Calculated properties

Formula & Space group & Case & Method & Remark & Result & observed \\
\hline
TiTa2W8 & C2/m & - & r²SCAN & - & enthalpy of formation -0.07 eV per atom & - \\
MgInBr3 & Pnma & - & HSE06+D3 & - & mean atomic volume 27.3 Å³ per atom & volume 28.69 Å³/atom (diffraction) \\
monoclinic Bi5InCd2 & No. 8 & (010) facet & r2SCAN+rVV10 & perhaps lowered by a distortion & specific surface energy 0.42 J/m^2 & - \\
hexagonal Ti4InN3 & No. 194 & - & r²SCAN & - & ρ_calc 6.12 g/cm3; E_hull (compound itself excluded from the hull) -13 meV per atom; cohesive energy (E_coh) 6.02 eV per atom; N(EF) 0.23 per eV per atom & - \\